Computed values

- monoclinic PoOCl2 (#11): r2SCAN+rVV10 volume 24.7 Å³ per atom
- cubic SrNi2 (#227): r2SCAN volume 16.6 Å³ per atom
- monoclinic potassium bismuth tungstate (KBiW2O8) (#15): r2SCAN volume 13.8 Å³ per atom
- tetragonal ZnBeTe2 (#115): r2SCAN+rVV10 volume 25.2 Å³ per atom
- triclinic Ag2SiSe3 (#1): r2SCAN+rVV10 volume 22.6 Å³ per atom
- tetragonal Mg2Rh2Al (#123): r2SCAN volume 15.4 Å³ per atom
- Zr2AlGe (Amm2): r2SCAN volume 19.2 Å³ per atom
- double perovskite Ba2CaTeO6: r2SCAN volume 14.9 Å³ per atom
- monoclinic Tl2ZrS3 (#11): r2SCAN+rVV10 volume 25.3 Å³ per atom; vs lab value: volume 25.30 Å³/atom (293 K, diffraction)
- monoclinic CuTaTe2 (#11): r2SCAN+rVV10 volume 22.0 Å³ per atom
- cubic perovskite strontium germanate: r2SCAN volume 11.0 Å³ per atom; vs lab value: SrGeO3 (C2/c): volume 15.91 Å³/atom (293 K, diffraction)
- KSbO3 (R-3): r2SCAN volume 15.4 Å³ per atom; vs lab value: volume 15.11 Å³/atom (diffraction)